With AM05, we obtain for Ni (nickel) [I4/mmm, #139] (under an applied pressure of 2 GPa) a magnetic moment of 0.59 μB per atom. As measured, Ni (Fm-3m) at ambient pressure has a saturation moment per atom of 0.62 μB (ground state). Calculations on MgSn2CdS4 [Cmmm] with DFT (r2SCAN) yield a lattice constant a of 7.915 Å, a lattice constant b of 11.16 Å, a lattice constant c of 3.945 Å, a density of 4.786 g/cm³, a mean distance to the nearest neighbour of 2.757 Å and a shortest distance from Sn to its first shell of neighbours of 2.792 Å. With DFT (r2SCAN), we obtain for corundum-type indium sesquioxide ([1-100], [0001] shear strain component = +3%) an electron effective mass of 0.19 electron masses. In experiments on unstrained In2O3 (Ia-3), the electron mass is 0.3 m_e (crystalline). With vdW-DF, we obtain for Co3PtNi4Si4 (cobalt platinum nickel silicide) [Pm, #6] (remark: doubtful: it includes the strain energy of another functional's geometry) a formation energy of -0.32 eV per atom. With DFT (PBEsol), we obtain for Fe5Ni intermetallic [C2/m, #12] (+1.2% strain applied along the [010] axis) a magnetic moment of 2.19 μB per atom. With PET-OMat-S (machine-learned potential), we obtain for Cd3SSeTe [Cc] a shear modulus (Hill average) of 15.20 GPa, a Young's modulus (Hill average) of 40.83 GPa, a highest zone-centre vibration of the computed cell of 249.3 cm⁻¹ and an energy relative to the Cm order with 71% unlike pairs of -0.370 meV/atom. With DFT (PBEsol), we obtain for Ga5P2As2Sb [I-4m2, #119] a calculated band gap of 0.48 eV. With PET-OMAD-S (machine-learned potential), we obtain for Ge3Si [P2_1/m, #11] a formation energy of 0.01 eV per atom. Calculations on Cu [Fm-3m] with DFT (PBE) yield a volume of 11.9 Å³ per atom. As measured, Cu (Fm-3m) has a volume of 11.81 Å³/atom (diffraction). Calculations on Sc6YN7 (scandium yttrium nitride) [R-3m, #166] with DFT (PBE) yield a density of 4.539 g/cm³, a mean distance to the nearest neighbour of 2.278 Å, a lattice constant a of 3.232 Å, a lattice constant c of 55.41 Å and a mean distance from the Y site to its 6 nearest neighbours of 2.371 Å. With DFT (PBEsol), we obtain for La2TaNbO8 (lanthanum tantalum niobium oxide) [P2, #3] an electron effective mass of 2.26 electron masses. With PBE+D3(BJ), we obtain for CuAgAs2S2 [Pmn2_1, #31] (under biaxial strain of +1% in the (001) plane) a density of states within about 0.4 eV of the Fermi level of 0.102 states/eV per atom. With DFT (r2SCAN), we obtain for NaSrIn3P4 (sodium strontium indium phosphide) [P-43m, #215] a volume of 27.7 Å³ per atom. With HSE06@PBE, we obtain for Cs2TeCl6 (cesium hexachlorotellurate) [Fm-3m, #225] (lattice fixed to that of Rb2TeCl6) a calculated band gap of 3.26 eV. Measurements on unstrained Cs2TeCl6 (Fm-3m) find an optical gap of 3.15 eV (powder, 300 K, UV-vis absorption). With DFT (PBEsol), we obtain for Sc6FeSb2 (scandium iron antimonide) [P-62m, #189] a lattice constant a of 7.561 Å, a lattice constant c of 3.840 Å, a density of 4.971 g/cm³, a mean distance to the nearest neighbour of 2.799 Å, a shortest distance from Fe to its first shell of neighbours of 2.599 Å and a longest distance from Fe to its first shell of neighbours of 2.599 Å. In the lab, it shows a = 7.587, c = 3.937 Å (diffraction). With hybrid DFT (HSE06), we obtain for TiHfSnBaO6 [F-43m, #216] a calculated band gap of 3.52 eV.